| Compound | Space group | System | experiment | Functional | Remark | Result |
|---|---|---|---|---|---|---|
| SnSiGe2 | No. 156 | at 6 GPa | - | MACE-MPA-0 (machine-learned potential) | - | volume 23.4 Å³ per atom |
| Li2GaAlGe2 | No. 160 | - | - | PBE | - | lowest optical phonon at the zone centre (negative if imaginary) 67.81 cm⁻¹ |
| CsRbPb2I6 | No. 123 | - | - | RPBE | doubtful: it includes the strain energy of another functional's geometry | formation energy -1.01 eV per atom |
| MgSiN2 | P3m1 | - | MgSiN2 (Pna21): band gap = 5.6 eV (X-ray emission and absorption) | GW (G0W0@PBE) | - | calculated band gap 2.76 eV |
| α-Ga2O3 | R-3c | at 15 GPa | Ga2O3 (α (corundum type), R-3c) at ambient pressure: a = 4.979, c = 13.429 Å (297 K, X-ray diffraction); Ga2O3 (α (corundum), R-3c) at ambient pressure: density = 6.4762 g/cm³ (297 K, X-ray density) | PBEsol | - | lattice constant a 4.919 Å; lattice constant c 13.12 Å; density 6.792 g/cm³; mean distance to the nearest neighbour 1.893 Å; mean distance from the Ga site to its 6 nearest neighbours 1.967 Å |
| SnSSe | - | two-dimensional structure, -1.2% biaxial strain in its plane | - | HSE06 | - | calculated band gap 1.63 eV |
| MnCuZnAl | No. 99 | +2.25% shear strain between [100] and [001] | - | PBEsol | - | magnetic moment 0.60 μB per atom |
| MAX-phase Nb2CGe | - | - | - | rSCAN | - | density of states within about 0.2 eV of the Fermi level 0.333 states/eV per atom |
| LuBiAl2O6 | No. 146 | - | - | SCAN | - | electron effective mass 0.45 electron masses |
| h-boron nitride | - | +2.4% biaxial strain in the (0001) plane | - | LDA | - | electron effective mass 0.51 electron masses |
| Ba2OFCl | No. 67 | - | - | PBE | - | volume 27.3 Å³ per atom |
| Sc3AlN4 | Pm | -1% biaxial strain in the (010) plane | - | HSE06 | - | calculated band gap 2.09 eV |
| Ca2ZrTiO6 | P4mm | - | - | PBEsol | doubtful | hole mass (harmonic mean over directions) 1.500 m_e |
| GeBi4Te7 | No. 164 | +1% biaxial strain in the (0001) plane | unstrained GeBi4Te7 (layered, alternating Bi2Te3 quintuple and GeBi2Te4 septuple layers, PbBi4Te7 type, P-3m1): band gap = 0.17 eV (single crystal, 23 K, ARPES) | LDA | - | calculated smallest direct gap 0.280 eV |
| LiCaP | P-62m | +1% biaxial strain in the (0001) plane | - | PBEsol | - | electron effective mass 0.35 electron masses |
| Cu2InGaO4 | P-6m2 | -0.75% uniaxial strain along [0001] | - | r²SCAN+D4 | - | calculated band gap 0.85 eV |
| VNiP2S6 | No. 5 | - | - | rVV10 | - | magnetic moment 0.10 μB per atom |
| NiO2 | Fd-3m | -3% biaxial strain in the (001) plane, other dimensions held | - | PBE | - | calculated band gap 1.11 eV |
| NbMo3 | No. 166 | - | - | MACE-MPA-0 (machine-learned potential) | - | bulk modulus 288 GPa |
| WReSe4 | No. 187 | at 6 GPa | - | r2SCAN | - | density of states within about 0.2 eV of the Fermi level 0.533 states/eV per atom |
| VPtSi | No. 216 | - | - | PBE | - | volume 16.5 Å³ per atom |
| CeYCo6B4 | No. 191 | -3% biaxial strain in the (0001) plane | - | r2SCAN | - | density of states within about 0.4 eV of the Fermi level 0.504 states/eV per atom; mean in-plane stress, positive in tension -11.79 GPa |
| InGaAlP3 | Cm | at 1 GPa | - | GFN1-xTB (tight binding) | - | volume 22.8 Å³ per atom |
| SnZnSeTe | No. 160 | - | - | rVV10 | without LO-TO splitting | highest zone-center phonon 198 cm⁻¹ |
| Pd2Ge | No. 194 | at 12 GPa | - | r2SCAN | - | density of states within about 0.2 eV of the Fermi level 0.439 states/eV per atom |
| KHgH2S2 | No. 115 | at 8 GPa | - | PBEsol | - | calculated band gap 0.00 eV |
| HfZr3N4 | No. 166 | - | - | PET-OMat-S (machine-learned potential) | - | shear modulus (Hill average) 131.0 GPa; Young's modulus (Hill average) 332.4 GPa; elastic constant C11 407.8 GPa; elastic constant C12 144.9 GPa; elastic constant C13 170.3 GPa; elastic constant C33 371.1 GPa |
| tetragonal FeTe | P4/nmm | - | - | r²SCAN+rVV10 | - | magnetic moment 1.22 μB per atom |
| ErSc | No. 187 | - | - | PET-OMat-S (machine-learned potential) | - | bulk modulus 43 GPa |
| Sr2TiIrO6 | No. 127 | - | - | r2SCAN | doubtful: it includes the strain energy of another functional's geometry | energy relative to the I4/m order 12.00 meV/atom |
| Ga6AlSb7 | No. 44 | +0.5% biaxial strain in the (001) plane | - | r2SCAN | - | longest distance from Sb to its first shell of neighbours 2.680 Å; strain normal to the (001) plane -0.439 % |
| α-SnO | P4/nmm | -0.8% biaxial strain in the (001) plane | - | LDA | - | density of states within about 0.2 eV of the Fermi level 0.042 states/eV per atom |